Simulation summary

Formula & Symmetry & Functional & Largest driving force per Mn atom to decompose in water at pH 0 from 1.23 to 1.8 V [eV] \\
\hline
Mn$_{2}$Nb$_{2}$O$_{9}$ & P1, triclinic & derived from a Pourbaix diagram (r2SCAN+U, with tabulated energies of ions and oxides) & 0.93 \\
ilmenite-type MnSnO$_{3}$ & R$\bar{3}$, rhombohedral & derived from a Pourbaix diagram (r2SCAN+U, with tabulated energies of ions and oxides) & 2.82 \\